According to DFT-HSE06, Ga4SnSe7 [Pc] has a calculated band gap of 2.61 eV. When Ga4SnSe7 (Pc) is measured, the band gap is 2.55 eV.
At the DFT-HSE06 level, NiPt [Cm] shows a calculated band gap of 0.00 eV. Experimentally, Pt0.5Ni0.5 (alloy, disordered fcc, Fm-3m) has a band gap of 0 eV (a metal, no gap).
According to DFT-HSE06, InSbTe2 [R-3m] has a calculated band gap of 0.00 eV.
According to DFT-HSE06, K2CaPaS4 [P2/m] has a calculated band gap of 2.05 eV.
At the DFT-HSE06 level, CsNpSe2F [P21/m] shows a calculated band gap of 2.16 eV.
At the r²SCAN+U level, Ba2PmMoO6 [C2/m] (remark: 4f levels left out) shows a calculated band gap of 0.96 eV.
At the DFT-HSE06 level, TlPb2CeBr8 [P2/m] shows a calculated band gap of 3.54 eV.
According to r²SCAN+rVV10, Tl2TaSCl5 [I4mm] has a calculated band gap of 2.28 eV.